DFT results

Calculations on MgY₂ScN (P4/mmm) with r2SCAN+D3(BJ)-ATM yield a theoretical band-gap energy of 0.00 eV.
Calculations on B11 TiAu (P4/nmm) (+2.4% uniaxial strain along [001]) with PET-OMat-S (machine-learned potential) yield a minimum optical phonon frequency ω_min at the Γ point (imaginary modes negative) of 90.83 cm^-1.
Calculations on HfMoGe (Pnma) (+4.5% biaxial strain parallel to (100)) with r2SCAN yield an a of 6.738 Å, a cell length b of 3.689 Å, a cell length c of 8.690 Å, a density of 10.67 g/cc, an average nearest-neighbor distance ⟨dNN⟩ of 2.678 Å and a smallest first-neighbour distance of molybdenum of 2.634 Å.
With MEAM (force field), we obtain for L10 VPt (+2% biaxial strain parallel to (001)) a volume per atom of 14.6 A^3/atom. In experiments on unstrained VPt (P4/mmm), the volume is 14.08 Å³/atom (diffraction).
With SevenNet-0 (machine-learned potential), we obtain for ScAu₂Ga₄ (R3̄m) (remark: doubtful: it relaxed to a cell whose proportions differ from the given one's by over 8%) a second-order elastic constant C11 of 97.09 GPa, a second-order elastic constant C12 of 76.41 GPa, a second-order elastic constant C13 of 68.93 GPa, a second-order elastic constant C33 of 96.23 GPa and a second-order elastic constant C44 of -1.06 GPa.
With HSE06, we obtain for ordered In₀.₂₅Al₀.₇₅P (Pmm2) a theoretical band-gap energy of 2.17 eV.
With PBEsol, we obtain for Ga6AsSb5 (Pmm2) a K0 of 53 GPa.
With PBEsol, we obtain for CuGa3As2Se2 (P-4m2) (at 1.5 GPa) (remark: without LO-TO splitting) a highest-frequency Γ mode without LO–TO splitting of 277 cm^-1.
With r2SCAN, we obtain for Li₂Ba₂ZrS₅ (C2/m) (-0.5% biaxial strain parallel to (001)) a volume per atom of 23.4 A^3/atom.
Calculations on TaMnFeSn (F-43m) with HSE06 yield a K0 of 235 GPa.
Calculations on NaRbK₂OI₂ (I4mm) with r2SCAN+D3(BJ) yield a minimum optical phonon frequency ω_min at the Γ point (imaginary modes negative) of 25.86 cm^-1, a mean high-frequency relative permittivity of 2.903 and a static refractive index n(0) averaged over directions of 1.704.
With MS2, we obtain for ordered In₀.₂₅Ga₀.₅Al₀.₂₅P (P4̄2m) a theoretical band-gap energy of 1.88 eV.
Calculations on Sc₆Os₃RuAu₂ (I4mm) with PBEsol yield a K0 of 153 GPa.
With r2SCAN, we obtain for V4Pt (C2/m) a ⟨d⟩ from the Pt site to its 14 NNs of 2.796 Å.
With WC, we obtain for Ta₆PtSn (Pm3̄) (remark: doubtful: the average over energy may be far from the value at the Fermi level itself, and can even change the other way) a density of states within about 0.2 eV of the Fermi energy of 1.402 states/eV per atom.
With HSE06, we obtain for VCuZn₆ (P4/mmm) a formation energy from the elements of 0.00 eV per atom.
With PBEsol, we obtain for chalcopyrite BeSnP₂ (remark: without LO-TO splitting) a highest-frequency Γ mode without LO–TO splitting of 593 cm^-1.
Calculations on Mg₂TeO₅ (Cmcm) with HSE06 yield a formation energy from the elements of -1.94 eV per atom.
Calculations on ScTiNi₄ (F4̄3m) with PET-OMat-S (machine-learned potential) yield a formation energy from the elements of -0.43 eV per atom.
Calculations on Y₄Ga₃Si (Cm) with HSE06 yield a volume per atom of 23.4 A^3/atom.
With PBEsol, we obtain for PbSnSSe (R3m) (+0.8% [11̄00] uniaxial strain) a minimum optical phonon frequency ω_min at the Γ point (imaginary modes negative) of 33.18 cm^-1.
With r2SCAN, we obtain for ordered Ba₀.₅Sr₀.₅Mg₂InGa (Amm2) a density of states within about 0.4 eV of the Fermi energy of 0.487 states/eV per atom, a max. Γ phonon freq. (computed cell) of 230.1 cm^-1 and a mixing enthalpy with respect to I4mm BaMg₂InGa and I4mm SrMg₂InGa of 3.067 meV atom⁻¹.
With PBEsol, we obtain for CsVBr₆ (C2/m) (remark: without LO-TO splitting) a highest-frequency Γ mode without LO–TO splitting of 217 cm^-1.
With PBEsol, we obtain for Ti₂AgAl₃ (Cmmm) (+0.75% biaxial strain parallel to (010)) a volume per atom of 15.9 A^3/atom.